{"compound": "marcasite-type RuAs2", "space_group": "Pnnm", "system": "-1.5% biaxial strain in the (100) plane", "method": "DFT (PBEsol)", "calculated E_gap [eV]": 0.3, "lab value": "unstrained RuAs2 (Pnnm): band gap = 0.69 eV (powder, temperature-dependent resistivity)"}
{"compound": "InGaP2", "space_group": "P3m1", "system": "+1.2% uniaxial strain along [0001]", "method": "GW (G0W0 from PBE)", "calculated E_gap [eV]": 1.3, "lab value": "unstrained InGaP2 (phase not stated): band gap = 1.8 eV"}
{"compound": "zinc-blende ZnSe", "system": "biaxial ε∥ = +0.75%, (001) plane", "method": "HSE06@PBE", "calculated E_gap [eV]": 2.3, "lab value": "unstrained ZnSe (cubic, F-43m): band gap = 2.6 eV"}
{"compound": "CdSnSe2", "space_group": "R-3m", "method": "DFT (PBE)", "calculated E_gap [eV]": 0.0}
{"compound": "rock-salt AgCl", "system": "at 2 GPa", "method": "DFT-LDA", "calculated E_gap [eV]": 0.7, "lab value": "AgCl (rock-salt, Fm-3m) at ambient pressure: band gap = 3.2 eV (300 K, indirect)"}
{"compound": "dolomite (MgCaC2O6)", "method": "LAK", "calculated E_gap [eV]": 5.9}
{"compound": "CdLiPS4", "space_group": "I-4", "system": "constrained to the LiZnPS4 lattice", "method": "PBE0", "calculated E_gap [eV]": 4.6}
{"compound": "rock-salt SrTe", "method": "DFT (PBE)", "calculated E_gap [eV]": 1.7, "lab value": "smallest direct gap = 3.6 eV (optical spectroscopy)"}
{"compound": "2H graphite (C)", "system": "biaxial ε∥ = +1.2%, (0001) plane", "method": "PBE+D2", "calculated E_gap [eV]": 0.0, "lab value": "unstrained C (graphite, P63/mmc): band gap = 0.0 eV (0 K)"}
{"compound": "hexagonal InGaO3", "space_group": "P63/mmc", "method": "GW (G0W0 from PBE)", "calculated E_gap [eV]": 2.9, "lab value": "InGaO3 (β-Ga2O3 type, C2/m): band gap = 3.3 eV (approximate)"}
{"compound": "spinel Ga2ZnO4", "space_group": "Fd-3m", "method": "PW91", "calculated E_gap [eV]": 2.6}
{"compound": "zhangpeishanite (BaFCl)", "method": "HSEsol", "calculated E_gap [eV]": 6.7}
{"compound": "AlYScN3", "space_group": "P3m1", "method": "GW (G0W0 from PBE)", "calculated E_gap [eV]": 1.0}
{"compound": "AgCu2Ni", "space_group": "P4/mmm", "method": "DFT (PBEsol)", "calculated E_gap [eV]": 0.0}
{"compound": "anatase (TiO2)", "system": "biaxial ε∥ = +2%, (001) plane", "method": "HSE03", "calculated E_gap [eV]": 3.2, "lab value": "unstrained TiO2 (anatase, I41/amd): band gap = 3.2 eV (bulk value)"}
{"compound": "TiCaO3", "space_group": "R-3", "method": "DFT (PBE)", "calculated E_gap [eV]": 3.7, "lab value": "TiCaO3 (orthorhombic perovskite, Pnma): band gap = 3.5 eV"}
{"compound": "ordered Sn0.125Si0.875", "space_group": "I-42m", "method": "PBE0@PBE", "calculated E_gap [eV]": 1.6}
{"compound": "RuO2", "space_group": "P42/mnm", "system": "+1% strain along [110], no Poisson relaxation", "method": "r2SCAN meta-GGA", "calculated E_gap [eV]": 0.0, "lab value": "unstrained RuO2 (rutile, P42/mnm): band gap = 0 eV (metallic, no gap)"}
{"compound": "delafossite CuInO2", "method": "r²SCAN+D3(BJ)", "calculated E_gap [eV]": 0.7}
{"compound": "ZnO", "space_group": "F-43m", "system": "uniaxially strained by -2.4% along [110]", "method": "DFT (PBE)", "calculated E_gap [eV]": 0.6, "lab value": "unstrained ZnO (zinc blende, F-43m): band gap = 3.27 eV"}
{"compound": "zinc-blende GaSb", "system": "biaxial ε∥ = -0.75%, (110) plane", "method": "DFT (PBE)", "remark": "doubtful: the gap is so narrow that the bands may be crossed or inverted", "calculated E_gap [eV]": 0.1, "lab value": "unstrained GaSb (sphalerite, F-43m): band gap = 0.7 eV"}
{"compound": "diamond-cubic Ge", "space_group": "Fd-3m", "system": "at 0.5 GPa", "method": "GFN1-xTB (tight binding)", "calculated E_gap [eV]": 0.0}
{"compound": "rock-salt LiH", "method": "HSE06@PBE", "calculated E_gap [eV]": 4.0}
{"compound": "AlSb", "space_group": "F-43m", "system": "biaxial ε∥ = +1%, (001) plane", "method": "PBE0", "calculated E_gap [eV]": 2.3, "lab value": "unstrained AlSb (F-43m): band gap = 1.62 eV (300 K)"}
{"compound": "ordered CdS0.5Se0.5", "space_group": "P-6m2", "method": "HSE06 hybrid DFT", "calculated E_gap [eV]": 0.7}
{"compound": "4H-ZnS", "space_group": "P63mc", "system": "started as P63mc", "method": "HSE03", "calculated E_gap [eV]": 3.3, "lab value": "band gap = 3.85 eV (4H)"}
{"compound": "AlBAs2", "space_group": "R3m", "system": "biaxial ε∥ = +1.6%, (0001) plane", "method": "HSE06 hybrid DFT", "calculated E_gap [eV]": 1.2}
{"compound": "zinc-blende SiC", "method": "revPBE+D3", "calculated E_gap [eV]": 1.4, "lab value": "band gap = 2.2 eV (3C, 298 K)"}
{"compound": "rock-salt CaS", "space_group": "Fm-3m", "system": "+2.4% biaxial strain in the (001) plane, other dimensions held", "method": "GW (G0W0 from PBE)", "calculated E_gap [eV]": 4.2, "lab value": "unstrained CaS (Fm-3m): band gap = 4.4 eV (indirect)"}
{"compound": "C15 Mo2Zr", "system": "at 10 GPa", "method": "DFT (PBEsol)", "calculated E_gap [eV]": 0.0, "lab value": "Mo2Zr (Laves, Fd-3m) at ambient pressure: band gap = 0 eV (a metal, no gap)"}
{"compound": "K2S", "space_group": "Fm-3m", "system": "at 1.5 GPa", "method": "GW (G0W0 from PBE)", "calculated E_gap [eV]": 4.4}
{"compound": "NaInSe2", "space_group": "R-3m", "method": "HSE06@PBE", "calculated E_gap [eV]": 1.8}